Simulation summary

Formula	Space group	System	Method	Result	measured
trigonal GeSi2	P3m1	+1.2% uniaxial strain along [0001]	DFT-r2SCAN	lattice constant a 3.888 Å; cell length c 9.651 Å; ρ_calc 3.385 g/cm³; mean nearest-neighbor separation 2.382 Å; shortest Si–neighbor distance in the first coordination shell 2.369 Å; longest Si–neighbour distance in the first coordination sphere 2.425 Å	-
orthorhombic Ti2ZrO	Cmmm	-	DFT-r2SCAN	lattice constant a 4.665 Å; lattice parameter b 8.398 Å; cell length c 3.024 Å; ρ_calc 5.690 g/cm³; mean nearest-neighbor separation 2.145 Å; average nearest-neighbor distance around Ti (CN = 2) 2.083 Å	-
rhombohedral Zn2RbBO3Cl2	R32	-	DFT-HSE06	lattice constant a 4.978 Å; cell length c 27.80 Å; ρ_calc 2.888 g/cm³; mean nearest-neighbor separation 1.918 Å; average nearest-neighbor distance around Zn (CN = 3) 1.958 Å	a = 4.961, c = 27.221 Å (single crystal, 293 K, single-crystal X-ray diffraction)
B1 BaSe	-	-	DFT-PBEsol	lattice constant a 6.567 Å; ρ_calc 5.073 g/cm³; mean nearest-neighbor separation 3.284 Å	a = 6.589 Å (NaCl (B1) type), density 5.02 g/cm³ (cubic, 298 K)
tetragonal IrCrTa2	P4/mmm	-	DFT-r2SCAN	lattice constant a 3.135 Å; cell length c 6.247 Å; ρ_calc 16.39 g/cm³; mean nearest-neighbor separation 2.687 Å; shortest Ta–neighbor distance in the first coordination shell 2.661 Å; longest Ta–neighbour distance in the first coordination sphere 3.302 Å	-
HfZr2Ru3	P4/mmm	-	DFT-r2SCAN	lattice constant a 3.250 Å; cell length c 9.752 Å; ρ_calc 10.71 g/cm³; mean nearest-neighbor separation 2.811 Å; shortest Hf–neighbor distance in the first coordination shell 2.803 Å; longest Hf–neighbour distance in the first coordination sphere 2.803 Å	-
rhombohedral B2NP	R3m	+1.5% biaxial strain in the (0001) plane	DFT-r2SCAN	lattice constant a 2.959 Å; cell length c 28.45 Å; ρ_calc 3.076 g/cm³; mean nearest-neighbor separation 1.696 Å; shortest N–neighbor distance in the first coordination shell 1.529 Å; longest N–neighbour distance in the first coordination sphere 1.783 Å	-
L12 Ni3Pt	Pm-3m	-	DFT-r2SCAN	lattice constant a 3.623 Å; ρ_calc 12.96 g/cm³; mean nearest-neighbor separation 2.562 Å; average nearest-neighbor distance around Ni (CN = 12) 2.562 Å	a = 3.646 Å (295 K)